[r2SCAN meta-GGA] CsThAu₄ (#191), (0001)-oriented surface, different surface termination: γ_surf = 0.5 J/m²
[r2SCAN meta-GGA] La₂O₂Te (#139): crystallographic density D_x = 6.47 g/cm3, E_compound − E_competing phases = -219 meV/atom, crystal binding energy relative to isolated atoms = 6.47 eV atom⁻¹
[r2SCAN meta-GGA] Eu₂YO₄Br (#166): atomic volume = 17 A^3/atom
[DFT (PBE)] ScPd (#221): atomic volume = 18 A^3/atom; vs experiment: volume 17.69 Å³/atom (diffraction)